DFT-HSE06 predicts that ilmenite magnesium titanate has a computed lowest direct band-gap energy E_dir of 5.263 eV. When it is measured, the band gap is 3.7 eV (298 K). DFT-PBE predicts that CdGeSb2Te5 (P3m1) (-0.75% biaxial strain in the (0001) plane) (remark: doubtful: the gap is so narrow that the bands may be crossed or inverted) has a computed lowest direct band-gap energy E_dir of 0.393 eV. DFT-HSE06 gives La2ScAlO6 (C2/m) (+3% biaxial strain in the (100) plane, other dimensions held) a computed lowest direct band-gap energy E_dir of 5.316 eV. PBE+rVV10L gives ordered Hf₀.₅Zr₀.₅O₂ (P2₁/m) ((010) in-plane biaxial strain of +1.2%) a computed lowest direct band-gap energy E_dir of 4.311 eV. DFT-HSE06 predicts that AlInMgO₄ (R3m) (+2% axial strain in the [1-100] direction) has a computed lowest direct band-gap energy E_dir of 4.446 eV. DFT-r2SCAN predicts that cubic GaBiO₃ has a computed lowest direct band-gap energy E_dir of 2.364 eV. HSE06@PBE gives calcite CaCO3 (R-3c) (+0.8% biaxial strain in the (0001) plane) a computed lowest direct band-gap energy E_dir of 7.414 eV. HSE06@PBE gives Sn₂YKO₆ (I-42m) a computed lowest direct band-gap energy E_dir of 3.487 eV. HSE06@PBE gives ordered In₀.₅Ga₀.₅P (Pmn2₁) a computed lowest direct band-gap energy E_dir of 1.837 eV. Experiment gives In0.5Ga0.5P (alloy, F-43m) a band gap of 1.9 eV (298 K, direct, random alloy (disordered Ga/In)). HSE03 predicts that TiSnS4 (P-6m2) has a computed lowest direct band-gap energy E_dir of 1.191 eV. HSE06@PBE predicts that SnPbO₂ (P4mm) (+3.6% (001) biaxial strain, out-of-plane dimension fixed) has a computed lowest direct band-gap energy E_dir of 2.634 eV. DFT-HSE06 gives chalcopyrite magnesium silicon nitride (-1.6% axial strain in the [001] direction) a computed lowest direct band-gap energy E_dir of 4.922 eV. Measurements on MgSiN2 (Pna21) find a smallest direct gap of 6.35 eV (film, optical transmittance). HSE06@PBE predicts that Sn₂PbBaO₆ (P4/mmm) (-1.6% axial strain in the [110] direction) has a computed lowest direct band-gap energy E_dir of 3.585 eV. HSE06@PBE gives anti-K2NiF4-type Sr₄Sb₂O (same cell size and shape as Sr₄Bi₂O) a computed lowest direct band-gap energy E_dir of 1.859 eV. DFT-PBE predicts that ordered Hg₀.₅Zn₀.₅Te (P-4m2) (same cell size and shape as CdZnTe₂) (remark: doubtful: the gap is so narrow that the bands may be crossed or inverted) has a computed lowest direct band-gap energy E_dir of 0.072 eV. r2SCAN0 predicts that TiMg₂SiO₆ (R3) has a computed lowest direct band-gap energy E_dir of 6.206 eV. rev-vdW-DF2 predicts that AlTaO₄ (aluminum tantalate) (C2/c) (+2.25% (001) biaxial strain, out-of-plane dimension fixed) has a computed lowest direct band-gap energy E_dir of 3.276 eV. DFT-HSE06 predicts that Zn₄MgCaAs₄ (P2/m) (sheared by +2.25% between the [100] and [010] axes) has a computed lowest direct band-gap energy E_dir of 0.918 eV. HSEsol gives TiFe₂BaO₆ (R3) a computed lowest direct band-gap energy E_dir of 3.086 eV and a maximum site-projected spin moment of 4.111 μ_B. r2SCAN0 predicts that Sc₃InO₆ (Cm) ((010) in-plane biaxial strain of +3.6%) has a computed lowest direct band-gap energy E_dir of 5.958 eV. GW (G0W0@PBE) gives HfGeO₄ (hafnium germanate) (Pc) a computed lowest direct band-gap energy E_dir of 5.853 eV. GW (G0W0@LDA) predicts that ordered BaSe₀.₅S₀.₅ (P4/mmm) has a computed lowest direct band-gap energy E_dir of 3.074 eV. PBE0@PBE gives Hf₂MgO₅ (Cmcm) (-2.4% [010] uniaxial strain, lateral dimensions fixed) a computed lowest direct band-gap energy E_dir of 7.520 eV. B3LYP predicts that MgGeSn2O6 (R3) has a computed lowest direct band-gap energy E_dir of 3.629 eV.